Computed values

MACE-MPA-0 (machine-learned potential) run on Pb2TiSnO6 (P4/mmm) finished: second-order elastic constant C44 = 80.18 GPa, isotropic Poisson ratio (VRH) = 0.285, v_L (polycrystal) = 5.628 km/s, v_t (polycrystal) = 3.086 km/s, elastic-constant Debye temperature T_D = 432.9 K
PET-OMat-S (machine-learned potential) run on Co5 Mn2 Pt3 (No. 156) finished: second-order elastic constant C44 = 31.33 GPa, isotropic Poisson ratio (VRH) = 0.333, v_L (polycrystal) = 4.537 km/s, v_t (polycrystal) = 2.272 km/s, elastic-constant Debye temperature T_D = 326.1 K
Stillinger-Weber (force field) run on Cd3 Hg3 Se2 Te4 (No. 156) finished: second-order elastic constant C44 = 17.16 GPa, isotropic Poisson ratio (VRH) = 0.316, v_L (polycrystal) = 3.189 km/s, v_t (polycrystal) = 1.655 km/s, elastic-constant Debye temperature T_D = 174.2 K
PBEsol run on Al1 In1 Se3 (No. 194) finished: second-order elastic constant C44 = 31.46 GPa
PBE run on InGaSb2 (P3m1) (remark: doubtful) finished: second-order elastic constant C44 = 18.49 GPa, isotropic Poisson ratio (VRH) = 0.256, H_V (empirical estimate) = 3.386 GPa, v_L (polycrystal) = 3.574 km/s, v_t (polycrystal) = 2.046 km/s, elastic-constant Debye temperature T_D = 210.6 K
PBEsol run on alpha-trimagnesium diantimonide, on the lattice of Mg3Bi2 (remark: doubtful) finished: second-order elastic constant C44 = 11.33 GPa, isotropic Poisson ratio (VRH) = 0.315, v_L (polycrystal) = 3.738 km/s, v_t (polycrystal) = 1.943 km/s, elastic-constant Debye temperature T_D = 212.8 K [measured: unstrained Mg3Sb2 (P-3m1): longitudinal speed of sound 3.794 km/s (polycrystal, resonant ultrasound spectroscopy), transverse speed of sound 1.984 km/s (polycrystal, resonant ultrasound spectroscopy), Debye temperature 241 K (single crystal, calorimetric, T^3 term of low-temperature heat capacity)]
SevenNet-l3i5+D3(BJ) (machine-learned potential) run on As3 Ga2 In1 (No. 186) finished: second-order elastic constant C44 = 21.24 GPa, isotropic Poisson ratio (VRH) = 0.307, H_V (empirical estimate) = 3.752 GPa, v_L (polycrystal) = 4.088 km/s, v_t (polycrystal) = 2.156 km/s, elastic-constant Debye temperature T_D = 246.1 K
MACE-MPA-0 (machine-learned potential) run on FePd4 (R-3m) finished: second-order elastic constant C44 = 48.42 GPa, isotropic Poisson ratio (VRH) = 0.338, v_L (polycrystal) = 4.599 km/s, v_t (polycrystal) = 2.273 km/s, elastic-constant Debye temperature T_D = 308.4 K
PET-OMat-S (machine-learned potential) run on Ti3Co3Ge2Si (P-6) finished: second-order elastic constant C44 = 102.3 GPa
WC run on Au1 Cl2 Na1 (No. 123) finished: second-order elastic constant C44 = 3.72 GPa, isotropic Poisson ratio (VRH) = 0.435
Stillinger-Weber (force field) run on S2 Se3 Te1 Zn6 (No. 156) finished: second-order elastic constant C44 = 28.34 GPa, isotropic Poisson ratio (VRH) = 0.328, v_L (polycrystal) = 5.175 km/s, v_t (polycrystal) = 2.618 km/s, elastic-constant Debye temperature T_D = 307.6 K
PET-MAD-S 1.6 (machine-learned potential) run on stishovite (silicon(IV) oxide) finished: second-order elastic constant C44 = 256.1 GPa, isotropic Poisson ratio (VRH) = 0.195, v_L (polycrystal) = 11.70 km/s, v_t (polycrystal) = 7.205 km/s, elastic-constant Debye temperature T_D = 1194 K [measured: C44 252 GPa (stishovite (rutile structure), 298 K), Poisson's ratio 0.217 (single crystal, Hill average of measured single-crystal constants), longitudinal speed of sound 11.78 km/s (polycrystal, ultrasonic), transverse speed of sound 7.16 km/s (stishovite, 300 K), Debye temperature 1152 K (stishovite, 298 K)]